DFT results

r²SCAN predicts that Ti2Ta5W [P-4m2] has a density of electronic states g(E) within roughly 0.2 eV on either side of the Fermi level of 0.904 states/eV per atom, a Voigt–Reuss–Hill shear modulus of 60.25 GPa, an E_VRH of 164.0 GPa, a single-crystal elastic constant C11 of 292.0 GPa, a single-crystal elastic constant C12 of 134.8 GPa and a single-crystal elastic constant C13 of 156.8 GPa.
MACE-MPA-0 (machine-learned potential) predicts that Ta3TiCN3 [P3m1] has a ΔE_f of -1.0 eV/atom.
PBEsol gives L21 Au2MnIn a theoretical energy gap of 0.0 eV.
r²SCAN predicts that BiSn2LaO6 [R-3] has a cell length a of 6.421 Å, a unit cell dimension c of 14.01 Å, a mass per unit volume of 6.785 g/cc and an average nearest-neighbor distance of 2.177 Å.
PBEsol gives In5P2BiSb2 [R3m] an average volume per atom of 31 Å^3/atom.
PBEsol predicts that Na3CrBr6 [P-31c] (remark: without LO-TO splitting) has a highest phonon wavenumber at q = 0 (without LO–TO splitting) of 278 cm^-1.
HSE06+D3 gives C11H13ClN2O [P-1] (uniaxial [100] strain of +1.5%) an average volume per atom of 10 Å^3/atom. As measured, unstrained C11H13ClN2O (P-1) has a volume of 9.93 Å³/atom (296 K, diffraction).
PBEsol predicts that VZr2HfN4 [Cm] has a net magnetic moment μ of 0.0 μB per atom.
r²SCAN gives UIrSn2 [Immm] a ΔE_f of -0.4 eV/atom.
PBEsol gives ordered PbZr0.5Ti0.5O3 [Pmm2] ((001)-plane biaxial strain: +1.5%, cell clamped out of plane) (remark: doubtful) an electron band mass of 1.08 m0.
PBEsol predicts that AlCoPt [Pnma] has a ΔE_f of -0.5 eV/atom.
r2SCANh predicts that InGaZnO4 [R3m] has a theoretical energy gap of 2.7 eV. Experiment gives InGaZnO4 (R-3m) a band gap of 3.5 eV (single crystal).